With DFT-r2SCAN, we obtain for monoclinic Mg2Sb2O7 (No. 12) a volume of 13.6 A^3/atom.
Calculations on cubic lanthanum(III) hydride (ε_[110] = +1%, uniaxial) with revPBE yield a minimum optical phonon frequency ω_min at the Γ point (imaginary modes negative) of 248.4 cm^-1.
With DFT (LDA), we obtain for tetragonal ZrGeO4 (zirconium orthogermanate) (No. 115) (remark: doubtful) a harmonic mean of the directional hole effective masses of 1.493 m₀.
With DFT-PBEsol, we obtain for Ga2AlN2As (P3m1) (+2.4% uniaxial strain along [11-20]) a volume of 14.3 A^3/atom.
Calculations on tetragonal perovskite strontium tin oxide with DFT-PBE (remark: doubtful) yield a harmonic mean of the directional hole effective masses of 1.964 m₀.
With GW (G0W0@PBE), we obtain for trigonal AlInP2 (No. 156) a theoretical E_gap of 2.11 eV. In the lab, Al0.5In0.5P (alloy, F-43m) shows a smallest direct gap of 2.69 eV (film, 5 K).
With SevenNet-0 (machine-learned potential), we obtain for orthorhombic Sn2GeSiS8 (No. 47) (remark: doubtful: it relaxed to a cell whose proportions differ from the given one's by over 8%) a minimum optical phonon frequency ω_min at the Γ point (imaginary modes negative) of -247.7 cm^-1.
Calculations on cubic K2NaAlF6 (dipotassium sodium aluminum hexafluoride) (No. 225) with PBE+D3(BJ) yield an electron band mass of 0.54 m₀.
Calculations on Ta2RuFe (P4/mmm) with DFT-PBEsol yield a formation energy from the elements of -0.25 eV atom⁻¹.
Calculations on As4NI (P3m1) with DFT (LDA) yield a formation energy from the elements of 0.22 eV atom⁻¹.
With GFN1-xTB (tight binding), we obtain for wurtzite InN (P63mc) (+2.4% biaxial strain in the (0001) plane, other dimensions held) a minimum optical phonon frequency ω_min at the Γ point (imaginary modes negative) of 68.59 cm^-1.
Calculations on rhombohedral Sn2ZnCdO6 (No. 146) (R3 ordered phase, 54% dissimilar pairs) with DFT-PBE (remark: doubtful: it includes the strain energy of another functional's geometry) yield a formation energy from the elements of -1.29 eV atom⁻¹.
Calculations on hexagonal BiScO3 (No. 194) with PBE0 yield a theoretical E_gap of 3.48 eV.
With DFT (LDA), we obtain for Bi2Te3-type diindium tritelluride (No. 166) a volume of 29.3 A^3/atom. Experiment gives In2Te3 (F-43m) a volume of 35.18 Å³/atom (diffraction).
Calculations on rock-salt silver(I) chloride (under biaxial strain of +0.8% in the (111) plane) with DFT-PBE yield an electron band mass of 0.27 m₀. Experiment gives unstrained AgCl (Fm-3m) an electron mass of 0.43 m_e.
Calculations on trigonal TaLi2OF5 (No. 144) with DFT-PBE yield a formation energy from the elements of -3.11 eV atom⁻¹.
With DFT-PBE, we obtain for tetragonal MnCuKN2 (No. 115) a magnetic moment per atom of 0.60 μ_B/atom.
With DFT-PBEsol, we obtain for monoclinic Al2InN3 (No. 9) (under biaxial strain of -0.75% in the (001) plane) an electron band mass of 0.24 m₀.
Calculations on antiperovskite GaFe3C (spin-polarized, FM) with WC yield a magnetic moment per atom of 0.64 μ_B/atom.
With DFT-PBE, we obtain for monoclinic GaAgB4C4 (No. 10) a volume of 10.6 A^3/atom.
With HSE06@PBE, we obtain for Janus SnSSe (P3m1) (+1.6% biaxial strain in the (0001) plane) a theoretical E_gap of 1.30 eV. Experiment gives SnSSe (alloy, P-3m1) a band gap of 1.59 eV (nanostructure, diffuse reflectance).
Calculations on thortveitite-type zinc pyrovanadate with mBJ yield a theoretical min. direct gap of 3.130 eV.
With DFT-PBE, we obtain for SnSiGe2 (P3m1) a volume of 25.8 A^3/atom.
With DFT-PBE, we obtain for SnSi3CGe3 (Cm) (-2.25% biaxial strain in the (001) plane, other dimensions held) a mean nearest-neighbor separation of 2.129 angstrom, a min. Ge–1NN distance of 2.355 angstrom and a distance from Ge to its farthest first-shell neighbor of 2.634 angstrom.